DFT results

Task: estimate the GFN1-xTB (tight binding) result for ordered MoS$_{1.5}$Se$_{0.5}$ [Pm, no. 6] (remark: doubtful: it relaxed to a cell whose proportions differ from the given one's by over 8%).
Answer: calculated band gap 1.1 eV
Measurements on MoS1.5Se0.5 (alloy, P63/mmc) find an optical gap of 1.79 eV (1 layer, photoluminescence).